Calculated properties

At the r2SCAN+D3(BJ) level, a nanosheet of ZrSn3Se8 (P-3m1, #164) (1L) shows an electron affinity (EA) of 5.81 eV.

According to PET-OMAD-S (machine-learned potential), SnGeSSe (R3m, #160) has an E_form of -0.35 eV/atom.

At the PBE+D3(BJ) level, a nanosheet of monoclinic indium monoselenide (2L) shows a valence band maximum below the vacuum level of 5.46 eV.

According to DFT-LDA, 6H-zinc sulphide(10-10) surface (P63mc, #186) (7.7 Å thick) has a γ_surf of 1.02 J/m2.

At the DFT (PBEsol) level, CuBiOTe(100) surface (P4/nmm, #129) (8.0 Å thick) shows an electron affinity (EA) of 3.72 eV.

According to DFT (PBE), substitutional Al on the C site in Si7C (R3, #146) (1 of 4 replaced) has an energy of substitution of -0.32 eV.

At the DFT (PBE) level, In3AlN4 (Cm, #8) shows a crystal density of 6.111 g cm⁻³, an average distance from each atom to its closest neighbor of 2.037 Å, a lattice parameter a of 12.70 Å, a cell length b of 3.449 Å, a lattice constant c of 5.996 Å and a β angle of the conventional unit cell of 117.8 degrees.

According to DFT (PBE), neutral antisite Sn on the Ge sublattice in GeSiCSn (P3m1, #156) (supercell size: 36 atoms) has an average DOS within approximately ±0.4 eV of the Fermi level of 0.108 states/eV per atom.

At the DFT (PBE) level, Sc2AlInN4 (Pmm2, #25) (remark: doubtful: it includes the strain energy of another functional's geometry) shows a ΔE_mix vs. Pmmn ScInN2 and Pmmn ScAlN2 of 68.12 meV/atom.

At the DFT (PBE) level, In3NAsSb(11-20) surface (P3m1, #156) (4.2 Å thick) shows a valence band maximum below the vacuum level of 5.12 eV.

According to PET-OMat-S (machine-learned potential), NbMoO4 (P21/c, #14) has a compression modulus of 216 GPa.

Measurements on bulk KSbS2 (C2/c) find a band gap of 1.67 eV (polycrystal, 300 K, database entry flagged as not calculated). At the r2SCAN+rVV10 level, KSbS2(001) surface (C2/c, #15) (5.9 Å thick) shows a calculated bandgap energy of 1.71 eV.

At the DFT (PBEsol) level, a slab cut parallel to the (110) plane of NiPt (thickness ≈ 8 Å, indexed as {100} in the underlying cubic cell, Cu substituted for the outermost Pt) shows a magnetization M of 0.41 μ_B/atom.

In experiments on VB2 (P6/mmm), the band gap is 0 eV (a metal, no gap). According to revPBE, AlB2-type vanadium diboride (P6/mmm, #191) has a calculated bandgap energy of 0.00 eV.

At the DFT (PBEsol) level, alpha-tellurium dioxide(001) surface (P41212, #92) (7.4 Å thick) shows a γ_surf of 0.17 J/m2.

According to DFT (PBEsol), In6As5Sb (Cm, #8) (remark: without LO-TO splitting) has an ω_max(Γ) of 223 cm^-1.

According to r2SCAN meta-GGA, MgPt2Al (P21) has a mean atomic volume of 15.2 A^3/atom.

At the r2SCAN meta-GGA level, Ni2InBi(100) surface (Pmn21, #31) (8.1 Å thick) shows a work function Φ of 4.31 eV.

At the PET-OMat-S (machine-learned potential) level, substitutional As on the P site in Zn2PBr (R3m, #160) (1 in every 7, with +1% equibiaxial strain parallel to (0001) in the ordered crystal's frame) shows an energy of substitution of 0.20 eV.

According to rSCAN, a nanosheet of niobium disulfide (P-3m1, #164) (3L) has an average DOS within approximately ±0.2 eV of the Fermi level of 0.545 states/eV per atom.

According to DFT (PBE), TaSiC2 (P3m1, #156) has a compression modulus of 197 GPa.

According to PET-MAD-S 1.6 (machine-learned potential), Ta2W2TiC5 (I4/mmm) has an elastic modulus C44 of 126.4 GPa, a polycrystalline Poisson's ratio ν (Hill average) of 0.261, a polycrystalline P-wave velocity of 6.272 km/s, an aggregate shear-wave velocity V_S of 3.569 km/s and a Θ_D (elastic) of 537.7 K.

At the DFT-LDA level, a nanosheet of TiMoTe3Se (remark: doubtful: it includes the strain energy of another functional's geometry) shows an E_form of -0.43 eV/atom.

According to vdW-DF2, LaCo2B2(100) surface (I4/mmm, #139) (3.6 Å thick) has an average DOS within approximately ±0.2 eV of the Fermi level of 0.501 states/eV per atom.

At the DFT (PBEsol) level, B1 cadmium oxide(110) surface (10.1 Å thick) shows a work function Φ of 5.02 eV.

According to PBEsol+D3(BJ), LaAgF4(11-20) surface (R-3m, #166) (6.2 Å thick) has an electron affinity (EA) of 2.31 eV.

At the SevenNet-0 (machine-learned potential) level, Sr4As2O(100) surface (I4/mmm, #139) (9.6 Å thick) shows a γ_surf of 0.47 J/m2.

According to DFT (PBEsol), Ge2BiSbTe5(010) surface (Cm, #8) (6.1 Å thick) has a calculated min. direct gap of 0.737 eV.

At the PBE+D3(BJ) level, TlGaGe2Te2 (R3m) shows an E_form of -0.07 eV/atom.

According to MS2, a neutral missing S atom (next to 1 Sn and 2 Zr) in ZrSnS4 (Imma, #74) (supercell size: 24 atoms) has a cell spin magnetic moment of 0.000 μ_B and a maximum local spin moment of 0.000 μ_B.

According to PET-OMat-S (machine-learned potential), MgZnSc4Se8 (F-43m, #216) has an arithmetic mean of the Voigt and Reuss shear moduli of 22.21 GPa, a VRH Young's modulus of 59.11 GPa, a Γ-point frequency of the computational cell's topmost phonon branch of 286.9 cm^-1, a ΔE_mix vs. I41/amd MgSc2Se4 and I41/amd ZnSc2Se4 of 1.393 meV/atom, a polycrystalline Poisson's ratio ν (Hill average) of 0.331 and a polycrystalline P-wave velocity of 4.516 km/s.

According to DFT (PBEsol), WMoC2 (P-3m1) (remark: doubtful: it includes the strain energy of another functional's geometry) has an E_form of -0.05 eV/atom.